formula, symmetry, system, experiment, functional, remark, result
niobium titanium oxide (NbTi3O8), C2/m, "+2.4% biaxial strain in the (001) plane, other dimensions held", -, GFN1-xTB (tight binding), -, N(E) within ~0.4 eV of EF 0.413 states/eV per atom; strain energy 11.18 meV atom⁻¹; mean in-plane stress σ∥ (positive = tensile) 7.291 GPa
tungsten chromium oxide (WCr3O8), Pm, -, -, RPBE, -, N(E) within ~0.4 eV of EF 0.307 states/eV per atom; electron spin polarization in an energy window around EF 75.28 %; max. atomic spin moment ms 2.601 Bohr magnetons
ruthenium vanadium niobium oxide (RuV2NbO8), Cm, +0.75% uniaxial strain along [001], -, DFT-PBEsol, -, N(E) within ~0.4 eV of EF 0.355 states/eV per atom; electron spin polarization in an energy window around EF 40.44 %; max. atomic spin moment ms 0.722 Bohr magnetons; strain energy 0.280 meV atom⁻¹; longitudinal stress in uniaxial tension (+) or compression (−) 1.233 GPa
B1 ZnTe, -, -, -, DFT (LDA), -, N(E) within ~0.4 eV of EF 0.447 states/eV per atom
C14 ScFe2, -, spins ferromagnetic, -, DFT-r2SCAN, -, N(E) within ~0.4 eV of EF 0.610 states/eV per atom; electron spin polarization in an energy window around EF -20.19 %; max. atomic spin moment ms 2.288 Bohr magnetons
iron gallium sulfide (Fe4GaS8), F-43m, -, -, DFT-r2SCAN, not the ground state, N(E) within ~0.4 eV of EF 0.317 states/eV per atom; electron spin polarization in an energy window around EF 43.47 %; max. atomic spin moment ms 1.808 Bohr magnetons
hafnium tantalum carbide (HfTa2C3), Cmcm, -, -, DFT-PBE, doubtful, N(E) within ~0.4 eV of EF 0.280 states/eV per atom
manganese germanide (Mn5Ge3), P6_3/mcm, on the lattice of Mn5Si3, "unstrained Mn5Ge3 (hexagonal D8_8 Mn5Si3-type, P63/mcm): ordered moment 2.6 μB (for Mn, magnetometry)", AM05, -, N(E) within ~0.4 eV of EF 0.903 states/eV per atom; electron spin polarization in an energy window around EF -4.39 %; max. atomic spin moment ms 2.800 Bohr magnetons
Si2CGe, Cm, -1.2% biaxial strain in the (010) plane, -, DFT-PBEsol, -, N(E) within ~0.4 eV of EF 0.167 states/eV per atom; mean in-plane stress σ∥ (positive = tensile) -2.816 GPa
Al3InN2As2, P3m1, P3m1 order with 22% unlike pairs, -, DFT-PBE, -, N(E) within ~0.4 eV of EF 0.098 states/eV per atom
zirconium molybdenum silicide (ZrMoSi4), P2, +1.6% uniaxial strain along [001], -, DFT (LDA), -, N(E) within ~0.4 eV of EF 0.301 states/eV per atom; strain energy 2.975 meV atom⁻¹; longitudinal stress in uniaxial tension (+) or compression (−) 4.163 GPa
Ta10Ge5Si, Fmm2, "+2.4% biaxial strain in the (001) plane, other dimensions held", -, DFT-PBEsol, -, N(E) within ~0.4 eV of EF 0.397 states/eV per atom; strain energy 27.02 meV atom⁻¹; mean in-plane stress σ∥ (positive = tensile) 10.66 GPa
SbBr4, Cmmm, -, -, PBE+D2, doubtful, N(E) within ~0.4 eV of EF 0.242 states/eV per atom
titanium vanadium molybdenum sulfide (Ti2VMoS8), P3m1, -, -, PBE+D3(BJ), -, N(E) within ~0.4 eV of EF 0.302 states/eV per atom; electron spin polarization in an energy window around EF -7.06 %; max. atomic spin moment ms 0.751 Bohr magnetons
ZrTi3Si8, C222, +1% uniaxial strain along [100], -, DFT-PBEsol, -, N(E) within ~0.4 eV of EF 0.346 states/eV per atom; strain energy 1.236 meV atom⁻¹; longitudinal stress in uniaxial tension (+) or compression (−) 3.101 GPa
tungsten molybdenum nitride (W5MoN6), Pmm2, -, -, DFT-PBE, -, N(E) within ~0.4 eV of EF 0.494 states/eV per atom
Ag3CuNi2Sn2, Pm, +1% biaxial strain in the (001) plane, -, DFT-PBEsol, -, N(E) within ~0.4 eV of EF 0.426 states/eV per atom; strain energy 1.438 meV atom⁻¹; mean in-plane stress σ∥ (positive = tensile) 1.365 GPa
Mo-Cu-Ni-Al compound Mo2CuNiAl8, P4/mmm, -, -, DFT-PBEsol, -, N(E) within ~0.4 eV of EF 0.197 states/eV per atom
VHfTaC3, P3m1, +1% biaxial strain in the (0001) plane, -, DFT-PBE, -, N(E) within ~0.4 eV of EF 0.338 states/eV per atom; strain energy 3.744 meV atom⁻¹; mean in-plane stress σ∥ (positive = tensile) 5.607 GPa
pyrite-type PdS2, -, -, -, rVV10, -, N(E) within ~0.4 eV of EF 0.589 states/eV per atom; C11 83.77 GPa; C12 95.79 GPa; C44 30.42 GPa
lithium palladium gallium chloride (LiPdGaCl6), P-31c, -, -, DFT-r2SCAN, "doubtful: a missing or small moment may come from starting with too little spin, or none", N(E) within ~0.4 eV of EF 0.495 states/eV per atom
W2AlN3, P3m1, -, -, PW91, -, N(E) within ~0.4 eV of EF 0.544 states/eV per atom
hafnium zirconium niobium oxide (HfZrNb2O8), Pm, on the lattice of HfZrTi2O8, -, DFT-PBEsol, -, N(E) within ~0.4 eV of EF 0.436 states/eV per atom
PbSi2C2Sn, P3m1, -, -, DFT-r2SCAN, -, N(E) within ~0.4 eV of EF 0.224 states/eV per atom
FeNi2O4, Fd-3m, -, -, RPBE, doubtful, N(E) within ~0.4 eV of EF 0.811 states/eV per atom
Ta4NbWCN5, Pm, +2.25% uniaxial strain along [010], -, BLYP, -, N(E) within ~0.4 eV of EF 0.162 states/eV per atom
NbW3Se4Te4, Pm, +1.5% shear strain between [010] and [100], -, r²SCAN+rVV10, doubtful, N(E) within ~0.4 eV of EF 0.298 states/eV per atom
NbSiC2, P3m1, at 8 GPa, -, DFT (LDA), "doubtful: the average over energy may be far from the value at the Fermi level itself, and can even change the other way", N(E) within ~0.4 eV of EF 0.263 states/eV per atom
Co5Pd3Si2Ge2, Pmm2, -, -, DFT-PBE, -, N(E) within ~0.4 eV of EF 0.792 states/eV per atom; electron spin polarization in an energy window around EF -18.39 %; max. atomic spin moment ms 0.656 Bohr magnetons
titanium tantalum niobium carbide (TiTaNbC3), P-3m1, at 4 GPa, -, DFT-PBEsol, -, N(E) within ~0.4 eV of EF 0.311 states/eV per atom
Ti-Ta-Co compound TiTa2Co9, P4/mmm, at 7.5 GPa, -, DFT-PBE, -, N(E) within ~0.4 eV of EF 1.035 states/eV per atom
Fe, I4/mmm, -, "Fe (γ (fcc)): ordered moment 0.7 μB (for Fe, precipitates in fcc copper, 1.5-4.6 K, neutron diffraction)", DFT-PBE, -, N(E) within ~0.4 eV of EF 1.282 states/eV per atom; max. atomic spin moment ms 1.557 Bohr magnetons